Rb3Cr2Cl9 (P63/mmc): calculated and measured properties

### Lattice constant c
| source | value | notes |
|---|---|---|
| r²SCAN | 17.79 Å | calculated |
| GGA-PBEsol | 17.66 Å | calculated |
| experiment | 17.633 Å | single crystal, 296 K, single-crystal X-ray diffraction |

### Lattice constant a
| source | value | notes |
|---|---|---|
| GGA-PBEsol | 6.94 Å | calculated |
| r²SCAN | 7.023 Å | calculated |
| experiment | 6.988 Å | single crystal, 296 K, single-crystal X-ray diffraction |